With r2SCAN, we obtain for CaC2O4 (Pmna) a mean atomic volume of 15.6 A^3/atom. With HSE06, we obtain for SnGe4 (I41/a) a computed minimum direct band gap of 0.30 eV and a computed electronic band gap E_g with SOC included of 0.17 eV. With PBEsol ΔSCF, scaled to measurement, we obtain for Gd10Lu3Sc3O24 (R-3) (site: Gd1) an estimated lowest 4f→5d absorption energy of Ce³⁺ of 2.08 eV. Calculations on CsHS4 (P1) with r2SCAN+rVV10 yield an E_f of -0.47 eV atom⁻¹.